DFT results

Y4N3 (#166) | DFT-r2SCAN | elongation of the equilibrium shape: 1 | flatness of the equilibrium shape: 1.099 | mean surface energy of the equilibrium shape: 1.14 J/m² | formation energy of a 5 nm particle: -1.485 eV per atom | sphericity of the equilibrium shape: 0.85
TiBaTeO6 (#163) | DFT-r2SCAN | magnetic moment: 0.00 μB/atom
Al3MgY5 (#193) | DFT-r2SCAN | formation energy: -0.34 eV/atom
WTaB (#63), pH: 7 | a Pourbaix diagram (r2SCAN, with tabulated energies of ions and oxides) | driving force to decompose in water at pH 7 and 0 V: 1.95 eV per atom | share of its atoms other than O and H that dissolve or leave as gas at pH 7 and 0 V: 64 % | volume of the solids with oxygen that it turns into at pH 7 and 0 V, over its own: 1.4
AgMg2AlTe4 (I-42m), interstitial F | r2SCAN+rVV10, against HSE06's band edges | defect's donor level, below the conduction-band bottom: 2.19 eV | defect's acceptor level, above the valence-band top: 0.48 eV | defect's deepest level, from the nearer band edge: 0.48 eV
InZnAgSe3 (#8), Ag-site C | r2SCAN+rVV10, against HSE06's band edges | defect's donor level, below the conduction-band bottom: 0.75 eV | defect's deepest level, from the nearer band edge: 0.20 eV
Ba3Mn2O8 (barium manganate(V)) (#166), (0001) slab | DFT-r2SCAN | adsorption energy of H2O on a metal or metalloid ion: -0.86 eV | adsorption energy of CO on a metal or metalloid ion: -0.28 eV | adsorption energy of CO on a metal or metalloid ion less that of H2O: 0.58 eV
Co2CaO4 (#59) | r2SCAN+U | bulk modulus: 164 GPa
Er2Sn2O7 (Fd-3m), neutral O vacancy, O-rich | DFT-r2SCAN | formation energy: 4.03 eV
hexagonal GST-147, interstitial Fe | the study of a defect (r2SCAN+rVV10, against HSE06's band edges) | defect's formation energy in mid-gap, under the growth that favours it: 1.58 eV | interstitial's formation energy in mid-gap, from its element: 1.46 eV
Hf3Se4 (#176), (10-10) slab | DFT-r2SCAN | adsorption energy of H by r2SCAN: -1.49 eV
HgMgSe2 (#122) | DFT-r2SCAN | magnetic moment: 0.00 μB/atom